Task: estimate the PET-OMat-S (machine-learned potential) result for the (100) surface of CaCoPdGe2 (I-4m2) (6.1 Å film).
Answer: specific surface energy 1.06 J m⁻²

Q: What does GGA-PBEsol give for a neutral tantalum vacancy defect ($\mathrm{Vac_{Ta}}$) in TaTi$_{2}$C$_{2}$N (P$\bar{3}$m1, trigonal) (24-atom cell, from the pure elements)?
A: The E$_{form}$ is 6.10 eV.

Q: What does MACE-MPA-0+D3(BJ) (machine-learned potential) give for a neutral yttrium-on-scandium antisite ($\mathrm{Y_{Sc}}$) (site 1 of 2) in Sc$_{4}$Y$_{3}$N$_{7}$ (R$\bar{3}$m, rhombohedral) (42-atom cell, from the pure elements)?
A: The E$_{form}$ is 0.56 eV.

Q: What does MS-B86bl give for a silver substitutional on zinc ($\mathrm{Ag_{Zn}}$) in Zn$_{2}$Cu$_{2}$Ca (I4/mmm, tetragonal) (1 in 10)?
A: The D(E) averaged from about 0.4 eV below to about 0.4 eV above E$_{F}$ is 0.416 states/eV per atom.

Task: estimate the PET-OMat-S (machine-learned potential) result for a neutral germanium vacancy defect ($\mathrm{Vac_{Ge}}$) (site 5 of 6) in Sn$_{2}$Ge$_{6}$Se$_{7}$Te (Pm, monoclinic) (32-atom cell, from the pure elements) (remark: doubtful: it includes the strain energy of another functional's geometry).
Answer: E$_{form}$ 0.91 eV

Task: estimate the MACE-MPA-0 (machine-learned potential) result for the (110) surface of Al$_{3}$Pd$_{7}$ (C2/m, monoclinic) (11.6 Å film).
Answer: specific surface energy 1.62 J m⁻²

Task: estimate the SG4 result for PbCdAg$_{12}$Mg$_{10}$ (C2/m, monoclinic) (remark: doubtful: it includes the strain energy of another functional's geometry).
Answer: enthalpy of formation -0.19 eV atom⁻¹

Task: estimate the MS-PBEl result for a neutral Cu vacancy in Y2NiCuC (P4/mmm) (30-atom cell).
Answer: D(E) averaged from about 0.4 eV below to about 0.4 eV above E$_{F}$ 0.603 states/eV per atom

Task: estimate the HSE06 hybrid DFT result for the (11-20) surface of BaLaPd2P2 (P-3m1) (4.2 Å film) (remark: doubtful).
Answer: D(E) averaged from about 0.2 eV below to about 0.2 eV above E$_{F}$ 0.536 states/eV per atom

Q: What does r2SCAN meta-GGA give for a neutral lanthanum vacancy defect ($\mathrm{Vac_{La}}$) in Y$_{3}$LaTe$_{4}$ (Cmmm, orthorhombic) (32-atom cell)?
A: The mean outward relaxation of the nearest neighbours around the defect is -0.114 angstrom and the maximum host-atom displacement is 0.117 angstrom.

Task: estimate the vdW-DF3-opt2 result for a scandium substitutional on hafnium ($\mathrm{Sc_{Hf}}$) in TiHfTe$_{4}$ (Imma, orthorhombic) (1 in 4) (remark: doubtful: it includes the strain energy of another functional's geometry).
Answer: ΔE$_{sub}$ -0.65 eV

Task: estimate the HSE06 hybrid DFT result for β-KP$_{2}$SbSe$_{6}$.
Answer: theoretical widest gap in the density of states around E$_{F}$ 2.656 eV and theoretical highest occupied to lowest unoccupied eigenvalue gap 2.656 eV

Task: estimate the HSE06 hybrid DFT result for Cu$_{2}$BeBr$_{4}$ (I$\bar{4}$2m, tetragonal).
Answer: theoretical bandgap 3.56 eV

Q: What does MACE-MPA-0 (machine-learned potential) give for Ta2CoIrGe2 (Cmm2)?
A: The Voigt–Reuss–Hill shear modulus is 47.35 GPa, the isotropic Young's modulus in the Voigt–Reuss–Hill (VRH) scheme is 128.8 GPa, the largest normal-mode wavenumber at the simulation cell's Brillouin-zone center is 200.9 cm^-1, the E$_{mix}$ (ref. TaCoGe and TaIrGe, both P$\bar{4}$3m) is 24.45 meV/atom, the polycrystalline Poisson's ratio ν (Hill average) is 0.360 and the polycrystalline longitudinal sound velocity is 4.242 km/s.

Task: estimate the r2SCAN+rVV10 result for the (010) surface of MnLiF$_{4}$ (P2$_{1}$/c, monoclinic) (7.0 Å film).
Answer: net magnetic moment μ 0.67 Bohr magnetons per atom

Task: estimate the r2SCAN+D3(BJ) result for BiSbSe$_{3}$ (Cm, monoclinic).
Answer: electron effective mass 0.16 m_e

Task: estimate the MACE-MPA-0 (machine-learned potential) result for In$_{3}$P$_{2}$As (Pmn2$_{1}$, orthorhombic) (remark: without LO-TO splitting).
Answer: top zone-centre optical mode 322 cm^-1

Task: estimate the r2SCAN+D3(BJ) result for Ga$_{6}$Al$_{2}$TeS$_{5}$Se$_{2}$ (Cm, monoclinic).
Answer: direction-averaged hole mass m$_{h}$ (harmonic mean) 0.349 m_e

Q: What does HSE12s give for the (001) surface of VHoO$_{4}$ (I4$_{1}$/a, tetragonal) (11.1 Å film)?
A: The ionization potential is 8.64 eV.

Task: estimate the r2SCAN meta-GGA result for ZnCd$_{3}$Te$_{4}$ (Pmc2$_{1}$, orthorhombic).
Answer: electron effective mass 0.10 m_e

Q: What does SG4 give for the (100) surface of TiHf$_{2}$Ge$_{2}$ (P4/mbm, tetragonal) (10.3 Å film) (remark: doubtful: it includes the strain energy of another functional's geometry)?
A: The specific surface energy is 2.53 J m⁻².

Q: What does r2SCAN+rVV10 give for a neutral silicon vacancy defect ($\mathrm{Vac_{Si}}$) in InBa$_{5}$Si$_{2}$ (I4/mcm, tetragonal) (32-atom cell)?
A: The D(E) averaged from about 0.4 eV below to about 0.4 eV above E$_{F}$ is 0.764 states/eV per atom.

Task: estimate the SOGGA result for Ga$_{3}$AlHg$_{4}$Co$_{4}$Rh$_{4}$ (P$\bar{4}$3m, cubic) (remark: doubtful: it includes the strain energy of another functional's geometry).
Answer: E$_{mix}$ (ref. RhCoHgAl and RhCoHgGa, both F$\bar{4}$3m) -0.993 meV/atom

Task: estimate the LAK result for Sn$_{8}$Pt$_{3}$Pd (Pm$\bar{3}$m, cubic) (remark: doubtful: it includes the strain energy of another functional's geometry).
Answer: E$_{mix}$ (ref. PtSn$_{2}$ and PdSn$_{2}$, both Fm$\bar{3}$m) 5.448 meV/atom

In the lab, bulk InLiI4O12 (P-1) shows a band gap of 4.27 eV (optical diffuse reflectance).
Q: What does r2SCAN+D3(BJ) give for an isolated sheet of InLiI$_{4}$O$_{12}$ (P$\bar{1}$, triclinic) (2 layers)?
A: The theoretical bandgap is 3.79 eV.

Q: What does r2SCAN meta-GGA give for a zinc substitutional on gallium ($\mathrm{Zn_{Ga}}$) in GaRu$_{2}$La$_{5}$ (Fmmm, orthorhombic) (1 in 4) (remark: doubtful: the cells may differ in a second way, such as a distortion that only some of them made, so their differences needn't come from the stated change)?
A: The ΔE$_{sub}$ is 0.74 eV.

Task: estimate the DFT-LDA result for a neutral interstitial hydrogen atom ($\mathrm{H_{i}}$) in Cd$_{3}$MgO$_{4}$ (Cmmm, orthorhombic) (32-atom cell, from the pure elements) (remark: doubtful: it includes the strain energy of another functional's geometry).
Answer: E$_{form}$ 0.25 eV

Task: estimate the SevenNet-l3i5 (machine-learned potential) result for W8Ru6CoNi (Cmmm).
Answer: enthalpy of formation 0.03 eV atom⁻¹

Task: estimate the PET-OMat-S (machine-learned potential) result for a neutral yttrium vacancy defect ($\mathrm{Vac_{Y}}$) (12-fold site) in Bi$_{2}$GaY$_{6}$ (P$\bar{6}$2m, hexagonal) (27-atom cell, from the pure elements).
Answer: E$_{form}$ 1.59 eV

Q: What does GGA-PBEsol give for the (0001) surface of Pd$_{6}$La$_{2}$B (R$\bar{3}$m, rhombohedral) (20.5 Å film)?
A: The specific surface energy is 1.02 J m⁻².

Q: What does r2SCAN meta-GGA give for the (100) surface of Ni$_{2}$SrSi (Pmmn, orthorhombic) (6.0 Å film)?
A: The specific surface energy is 1.38 J m⁻².

Task: estimate the GGA-PBEsol result for a (010)-oriented slab of ZrAuInTe$_{3}$ (about 8 Å thick (on the ordered crystal's own axes), with Tl for the outermost In).
Answer: average nearest-neighbor distance 2.853 angstrom, thickness between the outermost atoms 6.697 angstrom and distance from a substituted site to the nearest host atom in the film 3.290 angstrom